First-principles data

| crystal | space group | experiment | method | remark | top zone-centre optical mode [cm⁻¹] |
|---|---|---|---|---|---|
| X2 phase YSO | - | highest zone-centre phonon = 970.5 cm⁻¹ (infrared generalized ellipsometry) | HSE06 hybrid DFT | without LO-TO splitting | 998 |
| Cu₂MgSiS₄ | Pmn2₁ | - | r2SCAN meta-GGA | without LO-TO splitting | 516 |
| PbAl₂O₅ | Cmcm | - | r2SCANh | without LO-TO splitting | 830 |
| Ag2HgO2 | P43212 | - | HSE06 hybrid DFT | without LO-TO splitting | 605 |
| chalcopyrite CuBSe₂ | I4̄2d | - | r2SCANh | without LO-TO splitting | 596 |
| Ag₂CuAsS₄ | I4̄ | - | r2SCAN meta-GGA | without LO-TO splitting | 350 |
| Ga₄SnO₈ | C2/m | - | r2SCANh | without LO-TO splitting | 794 |
| Sr₂GdRuO₆ | P2₁/c | - | r2SCAN meta-GGA | without LO-TO splitting | 745 |
| Mg₂Ge₃O₈ | C2/m | - | r2SCANh | without LO-TO splitting | 785 |
| scheelite strontium tungstate | - | highest zone-centre phonon = 921 cm⁻¹ (room-temperature Raman scattering) | r2SCANh | without LO-TO splitting | 951 |
| popovite (Cu₅O₂(AsO₄)₂) | - | - | r2SCAN+U | without LO-TO splitting | 836 |
| barium ditelluride (BaTe₂) | I4/mcm | - | HSE06 hybrid DFT | without LO-TO splitting | 185 |
| AgCd₂AlO₄ | I4̄2m | - | B3LYP | without LO-TO splitting | 679 |
| silver aluminate (AgAlO₂) | P6₃/mmc | AgAlO2 (3-layer polytype, R-3m): highest zone-centre phonon = 711 cm⁻¹ (powder, Raman) | HSE06 hybrid DFT | without LO-TO splitting | 819 |
| pyrochlore lanthanum stannate | - | - | HSE06 hybrid DFT | without LO-TO splitting | 699 |
| InAl₃N₄ | Cm | - | r2SCAN meta-GGA | without LO-TO splitting | 742 |
| InSiTe3 | P-31m | - | r2SCAN+rVV10 | without LO-TO splitting | 488 |
| beta-Mg3As2 | P-3m1 | - | r2SCANh | without LO-TO splitting | 295 |
| BiAl(BO₃)₂ | C2 | - | r2SCAN meta-GGA | without LO-TO splitting | 1449 |
| bismuth orthoborate (BiBO₃) | P2₁/c | - | r2SCANh | without LO-TO splitting | 1288 |
| pyrochlore bismuth stannate | - | - | r2SCAN meta-GGA | without LO-TO splitting | 714 |
| Ca₂Si₅N₈ | Cc | - | r2SCAN meta-GGA | without LO-TO splitting | 1107 |
| Mg2CdS3 | Fdd2 | - | r2SCAN meta-GGA | without LO-TO splitting | 384 |
| cobalt tantalate (CoTa₂O₆) | P4₂/mnm | - | r2SCAN+U | without LO-TO splitting | 888 |
| SrFeSbO₅ | Pbam | - | r2SCAN+U | without LO-TO splitting | 708 |
| LiGaSn₂Se₆ | Cc | - | HSEsol | without LO-TO splitting | 280 |
| BaW₂O₆ | C2/m | - | r2SCANh | without LO-TO splitting | 784 |
| BiZn₂VO₆ | P1̄ | - | r2SCAN meta-GGA | without LO-TO splitting | 878 |
| Zn₂GeS₄ | I4̄2m | - | r2SCAN meta-GGA | without LO-TO splitting | 392 |
| CsSrSiO₃(OH) | P2₁ | - | r2SCANh | without LO-TO splitting | 2770 |
| SrNb₂O₄ | Pbcm | - | r2SCANh | without LO-TO splitting | 715 |
| lithium zirconium nitride (Li₂ZrN₂) | P3̄m1 | - | r2SCAN meta-GGA | without LO-TO splitting | 639 |